Calculated properties

Within PET-OMAD-S (machine-learned potential), AlB2-type magnesium diboride (+3% [11̄00] uniaxial strain) is found to have an E_strain of 11.51 meV atom⁻¹ and an axial stress under uniaxial loading (tensile positive) of 12.35 GPa.
carborundum [P3m1] was studied in r2SCAN, where its calculated minimum direct energy gap equals 3.091 eV. When SiC (3C, F-43m) is measured, the smallest direct gap is 6.0 eV (298 K).
rutile germanium(IV) oxide (biaxially strained by +2.4% in the (001) plane) was studied in PBEsol, where its ε(0) equals 16.5. As measured, unstrained GeO2 (P42/mnm) has a static permittivity of 14.5 (single crystal, in the basal plane, infrared reflectance).
Within r2SCAN, Ga₂NP [P3m1] (biaxially strained by -1.5% in the (0001) plane) is found to have an electronic density of states near the Fermi level (within about 0.2 eV) of 0.072 states/eV per atom.
Within PBEsol, RuCoSi₄ [R3̄m] is found to have an electronic density of states near the Fermi level (within about 0.2 eV) of 0.358 states/eV per atom.
SrBiO₂Br [Cmcm] was studied in r2SCAN+SOC, where its V/N equals 21.2 Å^3/atom. As measured, SrBiO2Br (Cmcm) has a volume of 20.88 Å³/atom (diffraction).
Within PBE, Ti₄N₄SO [Cm] (shear strain of +3.38% between the [001] and [010] directions) (remark: doubtful) is found to have a hole effective mass mh* harmonically averaged over directions of 3.304 mₑ.
Within PBE, RbGa3 [I-4m2] (-1.2% biaxial strain in the (100) plane) (remark: doubtful: the k-points may have missed a band edge, or a crossing of bands) is found to have a calculated band gap of 0.24 eV.
Ru₄IrCu₃Al₆ [Amm2] (biaxially strained by +1.5% in the (001) plane) was studied in r2SCAN, where its a-axis lattice constant equals 3.060 angstrom, its lattice parameter b equals 4.186 angstrom, its unit-cell parameter c equals 29.23 angstrom, its density equals 8.418 g/cm^3, its ⟨dNN⟩ equals 2.534 angstrom and its d_min(Al–first shell) equals 2.441 angstrom.
Within PET-OMAD-S (machine-learned potential), MgPbSSe [R3m] is found to have a formation energy from the elements of -0.92 eV per atom.
Within AM05, ordered Ta₀.₅Nb₀.₅C [P4/mmm] is found to have an electronic density of states near the Fermi level (within about 0.2 eV) of 0.325 states/eV per atom and an average Fermi velocity of 8.740 10⁵ m/s.
Ge3C5 [Cm] was studied in PBEsol (remark: doubtful: the gap is so narrow that the bands may be crossed or inverted), where its calculated minimum direct energy gap equals 0.132 eV.